r²SCAN predicts that Pd₅SbP (P4/mmm, #123) has an energy of formation of -0.47 eV per atom.
r²SCAN gives wurtz-stannite copper zinc silicon sulfide a volume of 17.9 Å³ per atom. In the lab, it shows a volume of 18.26 Å³/atom (296 K, diffraction).